Computed values

SrBeSiO4 (P6_3, No. 173) by HSE06 → calculated minimum direct band gap 6.32 eV
PbAuF8 (C2/m, No. 12) by r²SCAN → calculated minimum direct band gap 1.13 eV
MnSbO4 (Cmmm, No. 65) by HSE06 → calculated minimum direct band gap 3.47 eV
Na3AgO2 (Ibam, No. 72) by HSE06 → calculated minimum direct band gap 2.50 eV
Sr2MgH6 (P-3m1, No. 164) by r²SCAN → calculated minimum direct band gap 3.73 eV
Cu3PSe4 (Pmn21) by HSE06 → calculated minimum direct band gap 1.07 eV; vs experimental value: band gap = 1.35 eV (optical band gap)
Sr5FeCr2O8 (Pmmm, No. 47) by r²SCAN+U → calculated minimum direct band gap 1.32 eV
Na4Li(SO4)2F (I-4, No. 82) by HSE06 → calculated minimum direct band gap 7.32 eV, ρ_calc 2.53 g/cm^3, energy relative to competing phases 31 meV per atom
Mn2VOF5 (Pmn2_1, No. 31) by r²SCAN+U → calculated minimum direct band gap 1.47 eV
rhombohedral BaTiO3 (R3m, No. 160) by HSE06 → calculated minimum direct band gap 4.35 eV; vs experimental value: BaTiO3 (tetragonal, P4mm): smallest direct gap = 3.13 eV (single crystal, 298 K, from k^2 extrapolation, optical absorption edge)
Cs2PdSb2 (P4/mmm) by HSE06 → calculated minimum direct band gap 0.46 eV
K2CuAuCl6 (P2_1/c, No. 14) by HSEsol → calculated minimum direct band gap 1.60 eV, calculated E_gap with SO coupling 1.59 eV, ρ_calc 3.46 g/cm^3, energy relative to competing phases 33 meV per atom